{"compound": "monoclinic PbFe2V2O8F2", "space_group": "C2/m, #12", "method": "r²SCAN+U", "volume [Å³ per atom]": 13.3, "measured": "volume 13.29 Å³/atom (diffraction)"}